Calculated properties

Within PET-OMat-S (machine-learned potential), L21 Ni2MnSi is found to have a formation energy per atom of -0.38 eV per atom.

Hf2ZrSnS8 [I-42m] was studied in DFT (PBEsol), where its formation energy per atom equals -1.18 eV per atom.

A free-standing 2D crystal of ordered W0.5Mo0.5O3 was studied in SCAN (remark: doubtful: it includes the strain energy of another functional's geometry), where its formation energy per atom equals -2.12 eV per atom.

τ-MnAl [P4/mmm, tetragonal] was studied in DFT (PBE), where its formation energy per atom equals -0.28 eV per atom. In experiments on MnAl (phase not stated), the formation enthalpy is -43.4 kJ/mol.

TiZrO4 [Pmmn] was studied in r2SCAN meta-GGA (remark: doubtful: it includes the strain energy of another functional's geometry), where its formation energy per atom equals -3.43 eV per atom. As measured, TiZrO4 (alloy, Pbcn) has a formation enthalpy of -2024 kJ/mol (298.15 K, oxide-melt solution calorimetry).

SrAl2TiO6 [R32, rhombohedral] was studied in DFT (PBEsol), where its formation energy per atom equals -2.91 eV per atom.

Within r2SCAN meta-GGA, Mn3Fe3Sn2 [P4mm, tetragonal] (remark: doubtful: it includes the strain energy of another functional's geometry) is found to have a formation energy per atom of 0.11 eV per atom.

Within DFT (PBEsol), TmNiAs [F-43m] is found to have a formation energy per atom of -0.78 eV per atom.

Within r²SCAN+rVV10, TiPtSe2Te2 [P-3m1] (remark: doubtful: it includes the strain energy of another functional's geometry) is found to have a formation energy per atom of -0.80 eV per atom.

Ba5Cr2Al3Sn [P-6m2, hexagonal] was studied in DFT (PBE), where its formation energy per atom equals -0.02 eV per atom.

orthorhombic PtSi [Pnma] was studied in DFT (PBEsol) (remark: doubtful: it includes the strain energy of another functional's geometry), where its formation energy per atom equals -0.69 eV per atom. Measurements on it find a formation enthalpy of -120 kJ/mol (298.15 K).

V2HfCN2 [P3m1, trigonal] was studied in SevenNet-l3i5 (machine-learned potential), where its formation energy per atom equals -1.04 eV per atom.